DFT results

Task: estimate the hybrid DFT (HSE06) result for Hf6VSb2 in P-62m (at 6 GPa).
Answer: density of states within about 0.2 eV of the Fermi level 0.511 states/eV per atom

Q: What does optB88-vdW give for Cu2HfP2 in P-3m1 (-1.5% biaxial strain in the (0001) plane, other dimensions held)?
A: The calculated band gap is 0.00 eV.

Task: estimate the PET-OMAD-S (machine-learned potential) result for Ag₆AsPTe₈ in Pm, No. 6.
Answer: lowest optical phonon at the zone centre (negative if imaginary) 14.59 cm⁻¹

Task: estimate the DFT (r2SCAN) result for cubic perovskite potassium manganese chloride (-2% biaxial strain in the (111) plane).
Answer: net moment 0.00 μB/atom

Q: What does PET-OMat-S (machine-learned potential) give for WCu₂Zn in P4/mmm, No. 123?
A: The lowest optical phonon at the zone centre (negative if imaginary) is 109.7 cm⁻¹.

Q: What does DFT (LDA) give for MnFePtNi₅ in Amm2, No. 38 (+3% uniaxial strain along [100])?
A: The density of states within about 0.2 eV of the Fermi level is 0.816 states/eV per atom, the spin polarisation near the Fermi level is -24.91 % and the largest spin moment on one atom is 3.268 μB.

Task: estimate the MACE-MPA-0 (machine-learned potential) result for Sr₂AuSn in Amm2, No. 38 (remark: doubtful: it relaxed to a cell whose proportions differ from the given one's by over 8%; without LO-TO splitting).
Answer: top optical phonon 120 cm-1

Q: What does PET-OMat-S (machine-learned potential) give for Bi2O2S in Pnnm (at 6 GPa)?
A: The volume is 17.0 Å³/atom.

Task: estimate the vdW-DF-cx result for germanium tetrafluoride in C2/c, No. 15.
Answer: volume 15.3 Å³/atom
As measured, GeF4 (I-43m) has a volume of 16.50 Å³/atom (diffraction).

Q: What does SCAN give for Mg6Rh2Pt in P-3m1 (+2% biaxial strain in the (0001) plane, other dimensions held)?
A: The density of states within about 0.2 eV of the Fermi level is 0.289 states/eV per atom.

Q: What does evGW0@PBEsol give for Be₂Zn₃Se₃Te₂ in R3m, No. 160 (at 1 GPa)?
A: The calculated band gap is 2.11 eV.

Task: estimate the DFT (PBEsol) result for Ba₂PVN₄ in P4mm, No. 99.
Answer: net moment 0.09 μB/atom

Task: estimate the SCAN+rVV10 result for AuZnAs in F4̄3m, No. 216.
Answer: density of states within about 0.4 eV of the Fermi level 0.290 states/eV per atom

Task: estimate the WC result for NaClF in I4/mmm, No. 139.
Answer: mean electron mass 0.93 m_e

Task: estimate the r2SCAN+D3(BJ) result for BiInSe2Te in R-3m.
Answer: calculated band gap 0.66 eV

Q: What does HSE06+D3 give for selenium dioxide in P2₁2₁2₁, No. 19 (remark: doubtful)?
A: The mean electron mass is 1.24 m_e.